Calculations on rock-salt PbSe (space group Fm-3m, cubic) with HSE06 yield a volume of 29.3 A^3/atom. As measured, it has a volume of 28.45 Å³/atom (120 K, diffraction).
With vdW-DF3-opt2, we obtain for chalcopyrite AgAlS2 (space group I-42d) a volume of 21.1 A^3/atom. In the lab, it shows a volume of 20.80 Å³/atom (diffraction).
With PBE+D3, we obtain for hexagonal LuCo3B2 (space group P6/mmm, hexagonal) a volume of 10.3 A^3/atom. Measurements on it find a volume of 10.77 Å³/atom (diffraction).
With RPBE, we obtain for cubic GdRh2 (space group Fd-3m, cubic) a volume of 18.5 A^3/atom.